First-principles data

- Ga7As3Sb4 (Cm, monoclinic), Si incorporated on the Ga sublattice (Si_Ga) (site 5 of 7), 1 in 21: DFT (r2SCAN) a-axis lattice constant 7.284 Å, unit-cell parameter b 4.219 Å, lattice constant c 24.10 Å, mean dopant-site bond length (CN = 4) 2.538 Å, per-atom volume change ΔV/V0 0.275 %
- Au13Cu3 (Amm2, orthorhombic), Hg incorporated on the Au sublattice (Hg_Au) (site 4 of 7), 1 in 26: DFT (r2SCAN) a-axis lattice constant 7.994 Å, unit-cell parameter b 8.018 Å, lattice constant c 8.309 Å, mean dopant-site bond length (CN = 12) 2.934 Å, per-atom volume change ΔV/V0 0.610 %
- Ti3Co5 (Cmmm, orthorhombic): DFT-PBEsol a-axis lattice constant 6.410 Å, unit-cell parameter b 7.618 Å, lattice constant c 3.852 Å
- cesium hexafluorocobaltate(IV) (Fm-3m, cubic), Al incorporated on the Co sublattice (Al_Co), 1 in 4: DFT (r2SCAN) a-axis lattice constant 8.888 Å, mean dopant-site bond length (CN = 6) 1.819 Å, per-atom volume change ΔV/V0 -0.756 %
- M-yttrium tantalate, C incorporated on the O sublattice (C_O) (3-fold site), 12.5% C: hybrid DFT (HSE06) a-axis lattice constant 7.223 Å, unit-cell parameter b 11.18 Å, lattice constant c 5.118 Å, average distance from the impurity site to its closest neighbour 2.115 Å, per-atom volume change ΔV/V0 3.244 %
- L21 MnCo2Sn, Bi incorporated on the Mn sublattice (Bi_Mn), 1 in 8: DFT-PBEsol a-axis lattice constant 5.967 Å, mean dopant-site bond length (CN = 8) 2.618 Å, per-atom volume change ΔV/V0 3.436 %
- Hf2Ni2Au (P4/mbm, tetragonal): DFT (r2SCAN) a-axis lattice constant 6.943 Å, lattice constant c 3.265 Å, mass density 14.16 g/cm³, mean distance to the closest neighbouring atom 2.560 Å, average distance from Hf to its 6 nearest neighbors 2.626 Å
- Ag2CdGeS4 (Pna2_1, orthorhombic): DFT (r2SCAN) a-axis lattice constant 13.82 Å, unit-cell parameter b 8.041 Å, lattice constant c 6.637 Å [measured: a = 13.742, b = 8.037, c = 6.591 Å (single crystal, single-crystal X-ray diffraction, on the paper's own axes)]
- HfPtSi (Pnma, orthorhombic), Ge incorporated on the Si sublattice (Ge_Si), 1 in 8: DFT (r2SCAN) a-axis lattice constant 6.579 Å, unit-cell parameter b 3.892 Å, lattice constant c 7.546 Å, mean dopant-site bond length (CN = 9) 2.690 Å, per-atom volume change ΔV/V0 0.645 %
- L12 ZrRh3 (Pm-3m, cubic), Na incorporated on the Zr sublattice (Na_Zr), 1 in 8: DFT (r2SCAN) a-axis lattice constant 3.925 Å, mean dopant-site bond length (CN = 12) 2.784 Å, per-atom volume change ΔV/V0 -0.377 %
- ω-tungsten diboride, Fe incorporated on the W sublattice (Fe_W), 1 in 16: DFT (r2SCAN) a-axis lattice constant 3.007 Å, lattice constant c 13.93 Å, mean dopant-site bond length (CN = 10) 2.331 Å, per-atom volume change ΔV/V0 -0.473 %
- Sr4Mg3Zn2, (110) film, about 8 Å thick (on the ordered crystal's own axes): DFT-PBEsol a-axis lattice constant 7.962 Å, unit-cell parameter b 8.928 Å, mean distance to the closest neighbouring atom 2.998 Å, vertical distance between the top and bottom atoms 7.700 Å